Pb$_{2}$ZrO in Cmmm, no. 65 by AM05 -> calculated bandgap 0.00 eV
CuScS$_{2}$ in P3m1, no. 156, uniaxial strain ∥ [0001]: -0.8% by GW (G0W0@LDA) -> calculated bandgap 1.83 eV; vs observed: unstrained CuScS2 (P3m1): band gap 2.05 eV (powder, diffuse reflection spectroscopy)
Cd$_{2}$SnF$_{6}$ in I4/mmm, no. 139 by r2SCAN0 -> calculated bandgap 3.88 eV
AuSbSe2 in P4mm by r2SCAN+D3(BJ) -> calculated bandgap 0.00 eV
diantimony trisulfide in R$\bar{3}$m, no. 166, +2.4% (0001) biaxial strain by DFT (LDA) -> calculated bandgap 0.00 eV; vs observed: unstrained Sb2S3 (Pnma): band gap 1.62 eV
ordered MnSe$_{0.5}$Te$_{0.5}$ in P2/m, no. 10, uniaxial strain ∥ [001]: +3% by DFT-HSE06 -> calculated bandgap 1.11 eV; vs observed: MnSe0.5Te0.5 (alloy, P63mc): band gap 2.7 eV (film, UV-visible optical transmission)
MoW$_{3}$S$_{7}$Se in P3m1, no. 156, uniaxial strain ∥ [1$\bar{1}$00]: -0.5% by DFT-PBE -> calculated bandgap 0.70 eV
Ti$_{2}$N$_{2}$O in I4/mmm, no. 139 by PBE+U -> calculated bandgap 1.16 eV
KBa3Ru2O9 in P63/mmc by DFT-HSE06 -> calculated bandgap 0.00 eV
Ge$_{6}$S$_{5}$Se in P$\bar{3}$m1, no. 164 by WC -> calculated bandgap 0.00 eV
TiF$_{2}$Br$_{2}$ in Cmmm, no. 65, +1.6% (010) biaxial strain by PBE+D3(BJ) -> calculated bandgap 0.63 eV
ordered Si$_{0.5}$Ge$_{0.5}$ in P3m1, no. 156 by DFT-PBE -> calculated bandgap 0.41 eV; vs observed: Si0.5Ge0.5 (alloy, amorphous): optical gap 1.43 eV (film, hydrogenated a-Si,Ge:H, about 50 at.% Ge, magnetron sputtered, Tauc plot)